## Cs2NiBr5 in I4mm
LDA results
largest spin moment on one atom: 0.601 μB

## hexagonal Gd2O2S in P-3m1
r²SCAN results
largest spin moment on one atom: 6.923 μB
experiment: ordered moment 6.78 μB (powder, for Gd, 1.8 K, magnetisation plateau above 12 T)

## NiGeF6 in R-3
LDA results
largest spin moment on one atom: 1.688 μB

## FeVF6 in Fm-3m
r²SCAN results
remark: not the ground state
largest spin moment on one atom: 4.129 μB

## V3GaO8 in Cm, -3.6% uniaxial strain along [010]
r²SCANh results
largest spin moment on one atom: 1.457 μB
energy relative to the unstrained cell: 5.000 meV/atom
uniaxial stress, positive in tension: -2.948 GPa

## Ba2V3O9 in P21, +1% biaxial strain in the (001) plane, other dimensions held
HSE results
largest spin moment on one atom: 0.781 μB
energy relative to the unstrained cell: 1.218 meV/atom
mean in-plane stress, positive in tension: 1.270 GPa

## Rb2MnI4 in I4/mmm, -2.25% biaxial strain in the (001) plane
rMS-RPBEl results
largest spin moment on one atom: 4.410 μB

## ZrRuNiMg in F-43m, on the lattice of ZrRuNiIn
HSE results
remark: doubtful
largest spin moment on one atom: 0.667 μB

## NaCrTiS4 in Cm
PBEsol+SOC results
largest spin moment on one atom: 2.740 μB
largest orbital moment on one atom, in size: 0.019 μB

## BaSrLaRuO6 in R3, +1.5% uniaxial strain along [11-20]
SCAN0 results
remark: not the ground state
largest spin moment on one atom: 2.245 μB

## CdNiC2O6 in R-3, -1% biaxial strain in the (0001) plane
HSE results
largest spin moment on one atom: 1.773 μB
energy relative to the unstrained cell: 1.563 meV/atom
mean in-plane stress, positive in tension: -2.448 GPa

## RbNiBiF6 in P3
LDA results
largest spin moment on one atom: 1.658 μB

## CuV2O6 in P-1, -0.5% uniaxial strain along [001]
HSE results
largest spin moment on one atom: 0.768 μB
energy relative to the unstrained cell: 0.077 meV/atom
uniaxial stress, positive in tension: -0.325 GPa
experiment: unstrained CuV2O6 (triclinic, P-1): ordered moment 0.7 μB (for Cu, 0 K, powder neutron diffraction with NMR extrapolation)

## CuNbVO6 in P1
DD-RSH-CAM results
largest spin moment on one atom: 0.876 μB

## NiSc2S4 in C2/m
HSE12 results
remark: not the ground state
largest spin moment on one atom: 1.616 μB

## Mn4Ni4BiSb3 in P-43m
r²SCAN results
largest spin moment on one atom: 4.039 μB
Poisson's ratio (Hill average): 0.287
longitudinal speed of sound in a polycrystal: 4.613 km/s
transverse speed of sound in a polycrystal: 2.522 km/s
elastic Debye temperature: 323.1 K

## ilmenite-type MnTiO3
mBEEF results
largest spin moment on one atom: 4.478 μB
experiment: ordered moment 4.55 μB (I, for Mn, neutron diffraction)

## TaV2MoO6 in R3, at 7.5 GPa
vdW-DF-cx results
remark: doubtful: it relaxed to a cell whose proportions differ from the given one's by over 8%
largest spin moment on one atom: 1.745 μB

## Sr2RuZnO6 in C2/m
HSE results
largest spin moment on one atom: 1.166 μB

## KCoO2 in P4/nmm
B3LYP results
remark: not the ground state
largest spin moment on one atom: 2.873 μB

## Sr2Mn2OTe2F2 in I4/mmm
LDA results
largest spin moment on one atom: 4.027 μB

## Ge2NiF6 in P-3
r²SCAN+SOC results
largest spin moment on one atom: 1.767 μB
largest orbital moment on one atom, in size: 0.094 μB

## ordered CrSe1.5S0.5 in Cm
LDA results
largest spin moment on one atom: 0.000 μB

## Ba2ErPO6 in Fm-3m, +1.6% uniaxial strain along [110]
GGA-PBEsol results
largest spin moment on one atom: 2.835 μB
energy relative to the unstrained cell: -21.04 meV/atom
uniaxial stress, positive in tension: 3.645 GPa